Simulation summary

When La3Zn3Ge2SbO14 in P321 is calculated with HSE06, the enthalpy of formation is -2.31 eV per atom.

We ran r2SCAN on chromium(III) telluride (11-20) in P-31c and found that its surface energy γ is 0.59 J m⁻².

When calcium metaniobate in Pbcn is calculated with r2SCAN, the a-axis lattice thermal conductivity at 300 K (r2SCAN, phonon BTE) is 3.14 W/m·K, the lattice contribution to the thermal conductivity along b at 300 K (Boltzmann transport, r2SCAN meta-GGA) is 2.98 W/m·K, the lattice thermal conductivity along the c axis at 300 K (BTE, r2SCAN) is 5.77 W/m·K, the thermal-conductivity-weighted median phonon mean free path at 300 K from r2SCAN BTE calculations is 18.7 nm, the isotope-pure κph at T = 300 K, averaged over directions (BTE, r2SCAN) is 4.00 W/m·K and the 4-phonon to total scattering rate ratio for heat-carrying modes (phonon BTE, r2SCAN, 300 K) is 7.1 %.

When LiYSiO4 in P21/c (temperature: 300, mass of: Li, mass: 39.0) is calculated with Boltzmann equation in r2SCAN, with Li's mass set to 39, the relative coherence contribution to the lattice thermal conductivity at 300 K (BTE, r2SCAN, one element's mass changed) is 8.97 %, the relative weight of four-phonon processes in the scattering of heat-conducting phonons at 300 K after changing the mass of one atomic species (r2SCAN Boltzmann transport) is 6.8 %, the phonon mean free path at 50% cumulative lattice thermal conductivity at 300 K (BTE, r2SCAN, one element's mass changed) is 41.9 nm, the r2SCAN phonon thermal conductivity in the a direction at 300 K from Boltzmann transport theory with one element's mass artificially altered is 5.23 W/m·K, the r2SCAN lattice thermal conductivity κ_lat in the b direction at 300 K from the Boltzmann transport equation with one element's mass altered is 5.07 W/m·K and the κL along c at 300 K (r2SCAN BTE, mass of one atomic species changed) is 4.24 W/m·K.

When Sr2Bi4Ti5O18 (strontium bismuth titanium oxide) in P1 is calculated with HSE06, the computed smallest direct gap is 3.88 eV, the computed fundamental gap including spin–orbit effects is 3.52 eV, the volumetric mass density is 6.93 g/cm3 and the signed distance to the hull of all other phases (positive above) is 4 meV/atom.

When intermetallic TmCo3Be2 in P6/mmm is calculated with r2SCAN, harmonic, the maximum phonon frequency (r2SCAN) is 574 1/cm, the ω_min at cell-doubling q-points (r2SCAN, negative if imaginary) is 53 1/cm, the upper-to-lower edge frequency ratio of the lowest phonon band gap (r2SCAN, 1 if no gap) is 1.2 and the r2SCAN harmonic volumetric specific heat at 298 K is 2.866 MJ/(m³·K).

When Mg4VO5 (magnesium vanadium oxide) in I4/m is calculated with Boltzmann equation in the hybrid HSE06 (remark: without scattering by spins), the highest-to-lowest directional ratio of lattice thermal conductivity κl at 300 K obtained by solving the BTE with HSE06 is 1.03, the lattice thermal conductivity along the least conductive direction at 300 K (BTE, HSE06) is 31.92 W/m·K and the Tr(κph)/3 at 300 K at the HSE06 level is 32.29 W/m·K.

When neodymium scandate in Pnma is calculated with DD-RSH-CAM (remark: 4f levels left out), the computed minimum direct energy gap less the fundamental gap with the dielectric-dependent range-separated hybrid DD-RSH-CAM is 0.03 eV.

When Mn5SiB2 in I4/mcm is calculated with r2SCAN, from the optical spectrum, the Drude plasma frequency is 2.65 eV.

When Cd2AuGaSe4 in Cm is calculated with HSE06, the computed smallest direct gap is 0.38 eV.

When Sc3ZrN3 (scandium zirconium nitride) in I-43m is calculated with isotropic Eliashberg theory in r2SCAN, the isotropic Eliashberg Tc (r2SCAN, SOC-corrected where applicable) is 0.0 K.

When YCu3O2(SeO3)2Cl in Pmmn is calculated with r2SCAN+U, the computed Kane energy EP of the lowest direct interband transition is 0.00 eV, the computed absorption onset relative to the band gap is 0.51 eV, the Δn at 589 nm is 0.084 and the refractive index at 589 nm is 2.24.

When delafossite silver indium oxide is calculated with r2SCANh, the V/N is 14.6 Å³ per atom. Experiment gives it a volume of 14.63 Å³/atom (diffraction).

When hP12-WB2 in P63/mmc is calculated with r2SCAN, the width of the hyperbolic energy window is 0.00 eV, the C* is 7, the lightness L* is 75, the CIELAB red–green component is 3, the b* value is 5.8 and the plasma energy (minimum over polarisation directions) is 5.16 eV.

We ran r2SCAN on Pm2Se3 (promethium selenide) in Pnma and found that its enthalpy of formation is -2.21 eV per atom.

We ran r2SCAN+rVV10 on Ca3TeSe2 in Immm and found that its net magnetic moment μ is 0.00 μ_B/atom.